Calculated properties

tetragonal Ba2HfO4 in I4/mmm | SCAN | volume per atom 17 Å³/atom
VAsBr, sheet, +2% biaxial strain in its plane | PBE (remark: doubtful) | E_vac − EF 4.0 eV
tetragonal La2YAlO6 in P4/mmm | r2SCAN | volumetric mass density 6.069 g/cc | average nearest-neighbor distance ⟨dNN⟩ 2.112 Å | lattice parameter along the a axis 4.116 Å | unit cell dimension c 7.910 Å | ⟨dNN⟩ (Y site, 6-fold coordination) 2.101 Å
tetragonal MgSnO2 in P4mm | rev-vdW-DF2 | volume per atom 18 Å³/atom
rhombohedral ScInGa2O6 in R3 | MACE-MPA-0+D3(BJ) (machine-learned potential) (remark: without LO-TO splitting) | ω_max(Γ) 631 cm-1
trigonal BAl2Sb2As in P3m1 | SevenNet-l3i5 (machine-learned potential) | formation enthalpy 0.2 eV atom⁻¹
Pt3SeS5 in P3m1, +1.5% biaxial strain in the (0001) plane | rev-vdW-DF2 | lattice parameter along the a axis 3.670 Å | unit cell dimension c 14.32 Å | volumetric mass density 8.197 g/cc | average nearest-neighbor distance ⟨dNN⟩ 2.436 Å | shortest Pt–X distance (X in the first shell) 2.424 Å | maximum first-shell bond length around platinum 2.502 Å
W2S3Se, free-standing 2D crystal | PBE (remark: doubtful) | VBM depth below vacuum 5.2 eV
tetragonal SnPbGe2 in P-4m2 | LDA | volume per atom 28 Å³/atom
monoclinic Al2Cu in C2/m, under biaxial strain of +1% in the (001) plane | r2SCAN | maximum first-shell bond length around aluminum 2.875 Å | (001) out-of-plane strain -0.910 %
B2 CeMg | PBE | average electron speed at the Fermi level 0.908 10⁵ m/s | second-order elastic constant C12 30.49 GPa | second-order elastic constant C44 39.84 GPa | max. atomic spin moment ms 0.738 μB | Hill shear modulus 21.36 GPa | Young's modulus E in the Hill approximation 52.70 GPa; vs expt.: ordered moment = 1.85 μB (CsCl type, for Ce, 4.2 K)
rhombohedral HfNb4C2N3 in R3m | WC (remark: doubtful: it includes the strain energy of another functional's geometry) | formation enthalpy -1.1 eV atom⁻¹
tetragonal BaFeSnTe4 in I-4 | PBEsol (remark: doubtful) | density of states within about 0.2 eV of the Fermi energy 0.208 states/eV per atom | degree of spin polarisation around EF -83.38 %
tetragonal FeCo7 in P4/mmm, shear strain of +3.38% between the [110] and [001] directions | PBE | average nearest-neighbor distance ⟨dNN⟩ 2.445 Å | shortest Co–X distance (X in the first shell) 2.431 Å | maximum first-shell bond length around cobalt 2.619 Å
Pb3Zr2O7 in I4/mmm, at 12 GPa | MACE-MPA-0 (machine-learned potential) | volume per atom 15 Å³/atom
monoclinic PtPdSi2 in P21/m, +1.2% uniaxial deformation along [001] | PBEsol | volume per atom 15 Å³/atom
monoclinic Ta6C5 in C2/m | LAK | density of states within about 0.4 eV of the Fermi energy 0.302 states/eV per atom
cubic Cu2NiAl in Fm-3m | SevenNet-l3i5 (machine-learned potential) | lowest zone-center optical phonon frequency (negative if imaginary) 169.2 cm-1
orthorhombic B3PAs2 in Imm2, under biaxial strain of +0.8% in the (100) plane | PET-MAD-S 1.6 (machine-learned potential) (remark: without LO-TO splitting) | ω_max(Γ) 741 cm-1
GeSe, free-standing 2D crystal, +6% in-plane biaxial strain | PBE | VBM depth below vacuum 5.3 eV
TiNbAl4 in Amm2 | MACE-MPA-0 (machine-learned potential) | bulk modulus 140 GPa
trigonal PtCoAl in P3m1 | PET-OMat-S (machine-learned potential) | Hill shear modulus 67.65 GPa | Young's modulus E in the Hill approximation 178.5 GPa | second-order elastic constant C11 253.4 GPa | second-order elastic constant C12 121.4 GPa | second-order elastic constant C13 100.1 GPa | second-order elastic constant C33 338.7 GPa
tetragonal Nb2PtCu in P4/mmm | r²SCAN+SOC | calculated VBM–CBM gap 0.0 eV
wurtzite ZnSe in P63mc, under biaxial strain of +1% in the (0001) plane | PBEsol | (0001) out-of-plane strain -0.595 %
rock-salt TiN in Fm-3m, -1% uniaxial deformation along [001] | PBE | density of states within about 0.2 eV of the Fermi energy 0.420 states/eV per atom | average electron speed at the Fermi level 7.080 10⁵ m/s | energy difference ΔE with respect to the unstrained lattice 1.667 meV atom⁻¹ | σ (uniaxial, tension positive) -5.461 GPa
triclinic In2Ga2N3Sb in P1 | SevenNet-l3i5 (machine-learned potential) | volume per atom 19 Å³/atom
monoclinic Ge2BiSbS5 in Cm, -1.5% uniaxial deformation along [001] | PBEsol (remark: doubtful: the gap is so narrow that the bands may be crossed or inverted) | calculated VBM–CBM gap 0.1 eV
cubic CsGeI3 | vdW-DF | calculated VBM–CBM gap 0.9 eV; vs expt.: CsGeI3 (R3m): band gap = 1.51 eV (20 K, band-edge photoluminescence peak)
zinc-blende GaSb, +2% biaxial (001) strain at constant perpendicular cell length | PBEsol (remark: without LO-TO splitting) | ω_max(Γ) 212 cm-1; vs expt.: GaSb (F-43m): highest zone-centre phonon = 226 cm⁻¹ (by Raman scattering, on a bulk sample)
rhombohedral SnGe3 in R3m, under uniaxial strain of -1.5% in the [11-20] direction, other dimensions fixed | r2SCAN | calculated VBM–CBM gap 0.0 eV
tetragonal Pt3Cu2Hg3 in P4mm, under biaxial strain of +1% in the (001) plane | PW91 | density of states within about 0.2 eV of the Fermi energy 0.336 states/eV per atom
W4S7Se in Pm, -0.5% uniaxial strain along [010] | rev-vdW-DF2 | hole effective mass mh* harmonically averaged over directions 0.654 m_0